Crystal & Space group & Case & measured & Theory & Cell volume per atom [Å3/atom] \\
\hline
HfTi3 & Pmmm & - & - & AM05 & 17.9 \\
Ta2Nb4AsP5 & Imm2 & +0.75% biaxial strain in the (001) plane & - & PBEsol & 15.9 \\
PbZrO3 & P4mm & - & PbZrO3 (Pbam): volume 14.27 Å³/atom (100 K, diffraction) & MACE-MPA-0 (machine-learned potential) & 15.2 \\
low cristobalite (silica) & - & - & volume 14.27 Å³/atom (296 K, diffraction) & SevenNet-0 (machine-learned potential) & 15.4 \\
InB2N3 & Cmc21 & (100) biaxial strain, ε = +1.5% & - & PBEsol & 8.5 \\
manganese sulfide (MnS) & R-3m & - & MnS (F-43m): volume 21.95 Å³/atom (diffraction) & PBEsol & 15.9 \\
W4FeNiB4 & C2/m & - & - & revPBE & 10.5 \\
Pd8Ge3Si & Pmm2 & at 16 GPa & - & r2SCAN & 13.7 \\
ZrTiVSi3 & Amm2 & - & - & PBEsol & 15.1 \\
ordered Ge0.875Sn0.125 & P3m1 & - & - & GFN1-xTB (tight binding) & 25.2 \\
Zn4SSe2Te & I-4 & +2.25% [100] uniaxial strain & - & PBE & 24.2 \\
cubic palladium diselenide & - & - & PdSe2 (Pbca): volume 21.20 Å³/atom (diffraction) & r2SCAN & 20.2 \\